Computed values

## holmium titanium tantalum oxide Ho₉Ti₆TaO₂₈ in R3̄m
hybrid DFT (HSE06) results
remark: 4f levels left out
theoretical band gap: 4.54 eV

## Li2Ge2VB3O12 in I-4
G0W0 with spin-orbit coupling results
theoretical band gap: 5.79 eV

## titanium oxide Ti₄O₅ in I4/m
DFT (r2SCAN) results
theoretical band gap: 0.00 eV

## K₂TaSbO₆ in Imma
hybrid DFT (HSE06) results
theoretical band gap: 4.62 eV

## aluminum hafnium fluoride AlHfF₇ in P2₁
DFT (r2SCAN) results
theoretical band gap: 7.48 eV

## NaNbOCl₄ in C2
evGW0 results
theoretical band gap: 5.13 eV

## BaTeO₃ in R3m
hybrid DFT (HSE06) results
theoretical band gap: 2.23 eV
experimental value: BaTeO3 (P21/m): band gap = 3.7 eV (powder, diffuse reflectance)

## CaPO₃ in C2/m
DFT (r2SCAN) results
theoretical band gap: 5.79 eV

## double perovskite Cs₂AgInBr₆ in Fm3̄m
an optimally tuned hybrid with spin-orbit coupling results
theoretical band gap: 2.53 eV
experimental value: optical gap = 2.36 eV (powder, diffuse reflectance)

## intermetallic MgAl₂ in I4/mmm
DFT (PBEsol) results
theoretical band gap: 0.00 eV

## Ag3PS4 in I-42m
DD-RSH-CAM with spin-orbit coupling results
theoretical band gap: 2.56 eV
experimental value: Ag3PS4 (Pmn21): band gap = 2.43 eV (powder, diffuse reflectance)

## indium tin selenide InSnSe in R3̄m
r2SCAN+rVV10 results
theoretical band gap: 0.00 eV

## YBi2O4I in P4/mmm
hybrid DFT (HSE06) results
theoretical band gap: 2.25 eV

## NaSi2BO6 in P43
DFT (r2SCAN) results
theoretical band gap: 5.93 eV

## NaSb(PO₄)₂ in C2/m
hybrid DFT (HSE06) results
theoretical band gap: 4.54 eV

## beta-GaSe in P6₃/mmc
hybrid DFT (HSE06) results
theoretical band gap: 1.83 eV
experimental value: band gap = 2.0 eV